Formula & Symmetry & System & Method & Remark & Result & measured \\
\hline
AsNSc₂ & P4/mmm, #123 & - & HSE06 & - & DOS near E_F (about ±0.4 eV) 0.040 states/eV per atom & - \\
diniobium carbide (Nb₂C) & P3̄m1, #164 & - & HSE06 & - & DOS near E_F (about ±0.4 eV) 0.275 states/eV per atom & - \\
Mo₄Ta & P1̄, #2 & - & r²SCAN+SOC & - & DOS near E_F (about ±0.4 eV) 0.470 states/eV per atom & - \\
Ca2Cu2Ga & C2/m & - & r²SCAN-L & - & DOS near E_F (about ±0.4 eV) 0.503 states/eV per atom & - \\
AgMgO₆SSe & Cm, #8 & - & PBEsol & - & DOS near E_F (about ±0.4 eV) 0.237 states/eV per atom; VRH shear modulus G 20.39 GPa; Young's modulus E in the Hill approximation 54.18 GPa; maximum zone-centre vibrational frequency of the computational cell 1083 1/cm; polycrystalline Poisson's ratio ν (Hill average) 0.328; longitudinal acoustic velocity (polycrystalline average) 4.479 km s⁻¹ & - \\
Mg₂NiRh & P4/mmm, #123 & - & optB86b-vdW & - & DOS near E_F (about ±0.4 eV) 0.509 states/eV per atom & - \\
Mo₂Se₅Ta₂Te₃ & P3m1, #156 & - & revTPSS & - & DOS near E_F (about ±0.4 eV) 0.426 states/eV per atom; highest spin moment of any atom 0.003 Bohr magnetons & - \\
SrCaAl4Pt2Pb2 & Amm2 & - & HISS & - & DOS near E_F (about ±0.4 eV) 0.270 states/eV per atom; VRH shear modulus G 35.84 GPa; Young's modulus E in the Hill approximation 92.73 GPa; maximum zone-centre vibrational frequency of the computational cell 345.5 1/cm; enthalpy of mixing ΔH_mix from the I4mm end members SrAl₂PtPb and CaAl₂PtPb 4.742 meV per atom; polycrystalline Poisson's ratio ν (Hill average) 0.294 & - \\
CrFe₂Pd₂ & Fmmm, #69 & - & WC & doubtful & DOS near E_F (about ±0.4 eV) 1.059 states/eV per atom; near-E_F spin polarization -14.60 %; highest spin moment of any atom 2.307 Bohr magnetons & - \\
Ag₃AlAu₃Ga₂Y₃ & Imm2, #44 & - & r2SCAN & - & DOS near E_F (about ±0.4 eV) 0.352 states/eV per atom; maximum zone-centre vibrational frequency of the computational cell 225.2 1/cm & - \\
Sc5TiIn2N2 & I4/mmm & - & optPBE-vdW & - & DOS near E_F (about ±0.4 eV) 0.564 states/eV per atom; enthalpy of mixing ΔH_mix from the Pm3̄m end members Ti₃InN and Sc₃InN 16.53 meV per atom & - \\
HfN₂Zn₂Zr₃ & Cm, #8 & - & r²SCAN+SOC & - & DOS near E_F (about ±0.4 eV) 0.408 states/eV per atom & - \\
In₂Sc₂TiZr & P3̄m1, #164 & - & HSE06 & - & DOS near E_F (about ±0.4 eV) 0.401 states/eV per atom; near-E_F spin polarization -4.55 %; highest spin moment of any atom 1.913 Bohr magnetons & - \\
Au3Sn6BiSb2 & C2/m & -0.75% uniaxial strain along [001] & r2SCAN & - & DOS near E_F (about ±0.4 eV) 0.433 states/eV per atom & - \\
Ti4Co7Ni & P2/m & at 10 GPa & HSE06 & - & DOS near E_F (about ±0.4 eV) 0.854 states/eV per atom & - \\
Cr₂V₃W₇ & Immm, #71 & +1.2% biaxial strain in the (100) plane & LDA & - & DOS near E_F (about ±0.4 eV) 0.540 states/eV per atom & - \\
Ti2RuSi2 & C2/m & - & HSE06 & - & DOS near E_F (about ±0.4 eV) 0.501 states/eV per atom; maximum zone-centre vibrational frequency of the computational cell 517.0 1/cm & - \\
CoNb & Pmma, #51 & - & HISS & - & DOS near E_F (about ±0.4 eV) 0.624 states/eV per atom; maximum zone-centre vibrational frequency of the computational cell 237.1 1/cm & - \\
zirconium monogermanide (ZrGe) & P2₁/m, #11 & - & LAK & - & DOS near E_F (about ±0.4 eV) 0.352 states/eV per atom & - \\
AsB₂GaN₂ & P3m1, #156 & - & r²SCAN+rVV10 & - & DOS near E_F (about ±0.4 eV) 0.144 states/eV per atom & - \\
MnRu₂Sb & R3̄m, #166 & - & vdW-DF2 & - & DOS near E_F (about ±0.4 eV) 0.547 states/eV per atom; highest spin moment of any atom 3.615 Bohr magnetons & MnRu2Sb (Fm-3m): ordered moment = 4.4 μB (for Mn, neutron diffraction) \\
AlGe₅Ni₄Ta₂ & I4/mmm, #139 & - & HSE06 & - & DOS near E_F (about ±0.4 eV) 0.360 states/eV per atom & - \\
Nb₁₁Os & Immm, #71 & at 12 GPa & PBEsol & - & DOS near E_F (about ±0.4 eV) 0.996 states/eV per atom & - \\
inverse spinel iron(II,III) oxide & - & - & AM05 & - & DOS near E_F (about ±0.4 eV) 1.087 states/eV per atom; near-E_F spin polarization -25.39 % & - \\